FeZn [P4/mmm, tetragonal] | MS-PBEl | volume 12.4 Å³/atom
SnTeS4 [P-1, triclinic], 50% unlike-species pairs, P-1 ordering | r²SCAN+D3(BJ) | volume 24.0 Å³/atom
AuIn2 [Pnma, orthorhombic], ε_biax = -2% in the (010) plane | DFT (PBEsol) | volume 21.7 Å³/atom [measured: unstrained AuIn2 (Fm-3m): volume = 22.91 Å³/atom (diffraction)]
CrAl [Fd-3m, cubic], ε_biax = +1.5% in the (110) plane | PET-OMat-S (machine-learned potential) | volume 13.3 Å³/atom
Mn2Ga2Si [P-3m1], no spin | DFT (PBEsol) | volume 13.6 Å³/atom
SnY4S7 [P-3m1, trigonal], at 1 gigapascals | r²SCAN+rVV10 | volume 24.6 Å³/atom
PtPd2Al [P4/mmm, tetragonal] | DFT (PBEsol) | volume 14.3 Å³/atom
CSe2 [P42/mnm, tetragonal] | r²SCAN+D3(BJ) | volume 30.7 Å³/atom
Rh3In4 [R-3m, rhombohedral] | r2SCAN meta-GGA | volume 18.4 Å³/atom
Fe3Pt2PdNi6 [Pmm2] | DFT (PBEsol) | volume 11.9 Å³/atom
L12 Pt3Ag, +1% uniaxial deformation along [110] | vdW-DF3-opt2 | volume 15.7 Å³/atom [measured: unstrained Pt3Ag (Pm-3m): volume = 14.83 Å³/atom (diffraction)]
Ba2ZnS3 [Pnma, orthorhombic], ε_biax = +1.6% in the (001) plane | DFT (PBEsol) | volume 26.2 Å³/atom [measured: unstrained Ba2ZnS3 (Pnma): volume = 26.74 Å³/atom (diffraction)]
Cd3Sn2Se2Te3 [C2/m, monoclinic], ε_biax = +1.5% in the (001) plane | HSE06 hybrid DFT | volume 28.4 Å³/atom
Sc6S2OSe6 [Imm2, orthorhombic] | r2SCAN meta-GGA | volume 31.1 Å³/atom
Li2SnI4 [P1, triclinic], 38% unlike-species pairs, P1 ordering | PET-OMAD-S+D3(BJ) (machine-learned potential) | volume 30.0 Å³/atom
Sr2Ti2As2OF2 [I4/mmm, tetragonal] | DFT (PBEsol) | volume 17.3 Å³/atom
Nb2Co3Si [P63/mmc] | HSE06 hybrid DFT | volume 12.4 Å³/atom
Nb2Co [P-3m1, trigonal], ε_biax = -2% in the (0001) plane | DFT (PBEsol) | volume 14.8 Å³/atom
Cs2SiCl5Br [I4mm] | HSE06 hybrid DFT | volume 32.3 Å³/atom
Sr2Mg2ZnIn3Si4 [Cm, monoclinic] | HSE06 hybrid DFT | volume 22.9 Å³/atom
CTe2 [P42/mnm], at 2 GPa | rVV10 | volume 30.5 Å³/atom
CuCdGaS3 [Cm] | r²SCAN+D3(BJ) | volume 20.3 Å³/atom
ordered SnSe0.25S0.75 [Cm, monoclinic], 40% unlike-species pairs, Cm ordering | r²SCAN+rVV10 | volume 24.9 Å³/atom
Bi2STe2 [P2/m, monoclinic] | BEEF-vdW | volume 35.0 Å³/atom [measured: Bi2STe2 (R-3m): volume = 32.29 Å³/atom (diffraction)]